{"formula": "Ba3Ga4Ge2", "sg": "C2/m, No. 12", "xc": "DFT (PBEsol)", "average volume per atom [Å^3/atom]": 27.5}
{"formula": "cubic SrTaO3", "case": "biaxial ε_∥ = +4.5%, (110) plane", "xc": "AM05", "average volume per atom [Å^3/atom]": 13.7}
{"formula": "FeTi2Si2", "sg": "P4/mbm", "case": "+1% biaxial strain in the (100) plane", "xc": "DFT (PBEsol)", "average volume per atom [Å^3/atom]": 13.7}
{"formula": "Hf3Pt2NiAl3", "sg": "P-62m, No. 189", "xc": "optB88-vdW", "average volume per atom [Å^3/atom]": 16.9}
{"formula": "La2TiZnTa2O2", "sg": "P-4m2", "xc": "DFT (r2SCAN)", "average volume per atom [Å^3/atom]": 21.3}
{"formula": "L12 Ni3Fe", "xc": "DFT (LDA)", "average volume per atom [Å^3/atom]": 10.3, "experiment": "volume = 11.14 Å³/atom (diffraction)"}
{"formula": "MgCd2HgS4", "sg": "I-42m, No. 121", "xc": "DFT (r2SCAN)", "average volume per atom [Å^3/atom]": 24.8}
{"formula": "Ca3Mg", "sg": "Cmcm, No. 63", "xc": "PET-OMat-S (machine-learned potential)", "average volume per atom [Å^3/atom]": 37.4}
{"formula": "Mg4RhAu", "sg": "Cmmm, No. 65", "xc": "SCAN", "average volume per atom [Å^3/atom]": 17.3}
{"formula": "C3H6NSb", "sg": "C2/c", "case": "at 2 GPa", "xc": "BEEF-vdW", "average volume per atom [Å^3/atom]": 11.4, "experiment": "C3H6NSb (C2/c) at ambient pressure: volume = 12.48 Å³/atom (173 K, diffraction)"}
{"formula": "silver(I) phosphate (Ag3PO4)", "sg": "P-43n, No. 218", "case": "-0.8% [001] uniaxial strain", "xc": "DFT (PBEsol)", "average volume per atom [Å^3/atom]": 13.3, "experiment": "unstrained Ag3PO4 (P-43n): volume = 13.68 Å³/atom (diffraction)"}
{"formula": "Hf3NbC2Si2", "sg": "P3m1, No. 156", "case": "+1.5% [1-100] uniaxial strain", "xc": "DFT (r2SCAN)", "average volume per atom [Å^3/atom]": 15.1}
{"formula": "Fe5WSi4", "sg": "P4/mmm, No. 123", "xc": "DFT (r2SCAN)", "average volume per atom [Å^3/atom]": 10.7}
{"formula": "Al3BAs3Sb", "sg": "Amm2, No. 38", "xc": "hybrid DFT (HSE06)", "average volume per atom [Å^3/atom]": 21.8}
{"formula": "ScPdSn", "sg": "P-62m, No. 189", "case": "+1% [0001] uniaxial strain", "xc": "DFT (PBEsol)", "average volume per atom [Å^3/atom]": 19.0}
{"formula": "Ca3HfTiO7", "sg": "I4mm, No. 107", "case": "external pressure of 4 GPa", "xc": "SevenNet-l3i5 (machine-learned potential)", "average volume per atom [Å^3/atom]": 13.0}